Calculated properties

As measured, La2ZnTiO6 (P21/c) has a volume of 12.33 Å³/atom (diffraction). We ran MACE-MPA-0 (machine-learned potential) on rhombohedral La2ZnTiO6 (R-3) and found that its atomic volume is 12.6 Å3/atom.